formula, space group, case, theory, result, lab value
TiMo, Cmmm, +1% uniaxial strain along [001], GGA-PBE, cell volume per atom 16 Å^3/atom, -
CuFe2Co2Ni7, "P-4m2, no. 115", -, GGA-PBEsol, cell parameter a 3.494 angstrom; cell parameter along the c axis 10.39 angstrom; ρ_calc 9.215 g/cc; average nearest-neighbor distance ⟨dNN⟩ 2.433 angstrom; minimum first-shell distance around Cu 2.470 angstrom; d_max from Cu to its first coordination shell 2.486 angstrom, -
SnSi2O6, C2, "+1.6% biaxial strain in the (001) plane, other dimensions held", PBE0@PBE, theoretical lowest direct bandgap 6.184 eV, -
WZ InP, -, -, r²SCAN, E_f -0.4 eV/atom, "InP (F-43m): formation enthalpy = -75 kJ/mol (298 K, thermochemical tables)"